DFT results

## Hf4Ni7Ge6 [Im-3m], +1.6% uniaxial strain along [001]
LDA results
mean density of states in a window of roughly ±0.4 eV centred on EF: 0.736 states/eV per atom

## ZrWN2 [P-3m1]
PET-OMat-S (machine-learned potential) results
ΔHf: -0.80 eV per atom

## TiPbS2Se2 [P3m1]
rev-vdW-DF2 results
atomic volume: 23.2 Å3/atom

## MnFeGa2F10 [C2/m], -3% biaxial strain in the (001) plane
PBE results
lattice constant a: 9.765 Å
lattice parameter b: 3.674 Å
lattice parameter c: 10.34 Å
ρ: 3.999 g/cc
mean nearest-neighbour distance: 1.905 Å
shortest Fe nearest-neighbour distance: 1.925 Å

## magnesium metagermanate (MgGeO3) [P4mm]
MACE-MPA-0+D3(BJ) (machine-learned potential) results
remark: without LO-TO splitting
highest optical phonon frequency at Γ: 729 1/cm
measured: MgGeO3 (R-3): highest zone-centre phonon 719 cm⁻¹ (powder, 293 K, Raman spectroscopy)

## YInN2 [P3m1]
revTPSS results
conduction-band effective mass: 0.17 m0

## Mn2PtPd2Ni3 [Pmm2]
PBEsol results
ρ: 11.40 g/cc
mean nearest-neighbour distance: 2.562 Å
lattice constant a: 3.652 Å
lattice parameter b: 3.724 Å
lattice parameter c: 7.428 Å
mean distance d_avg of the 12 nearest atoms from the Mn site: 2.615 Å

## ordered MoSe1.5Te0.5 [Imm2], -1.5% biaxial strain in the (010) plane
MACE-MPA-0+D3(BJ) (machine-learned potential) results
E_strained − E_unstrained: 5.498 meV per atom
average in-plane stress (tensile positive): -2.836 GPa

## gamma-nickel(II) orthosilicate, spins ferromagnetic
LDA results
largest on-site spin moment: 1.535 Bohr magnetons
measured: Ni2SiO4 (Pnma): ordered moment 2.03 μB (for Ni, 2 K, neutron powder diffraction)

## Sr2FeTaO6 [P4/mmm], +2.25% shear strain between [100] and [001]
PBEsol results
mean density of states in a window of roughly ±0.2 eV centred on EF: 0.267 states/eV per atom
near-EF spin polarization: -42.85 %
largest on-site spin moment: 3.035 Bohr magnetons
E_strained − E_unstrained: 1.619 meV per atom
shear stress component: 1.880 GPa

## BiMnS3 [C2/m], +2.25% biaxial strain in the (010) plane
r2SCAN+rVV10 results
net spin moment: 0.00 μ_B/atom

## YSc6GaN8 [C2/m]
LDA results
remark: doubtful: it includes the strain energy of another functional's geometry
ΔHf: -2.04 eV per atom

## In3BP4 [P-43m], at 1.5 GPa
PBE results
computed bandgap: 0.50 eV

## HgZnS2 [Cm], +1.5% uniaxial strain along [010]
LDA results
atomic volume: 21.8 Å3/atom

## InAl2PAs2 [Imm2]
LDA+SOC results
computed bandgap: 1.07 eV

## Zr6CN3 [R3]
PBE results
mean density of states in a window of roughly ±0.2 eV centred on EF: 0.622 states/eV per atom
G_VRH: 107.8 GPa
Young's modulus (Voigt–Reuss–Hill average): 272.2 GPa
second-order elastic constant C11: 332.6 GPa
second-order elastic constant C12: 129.8 GPa
second-order elastic constant C13: 111.5 GPa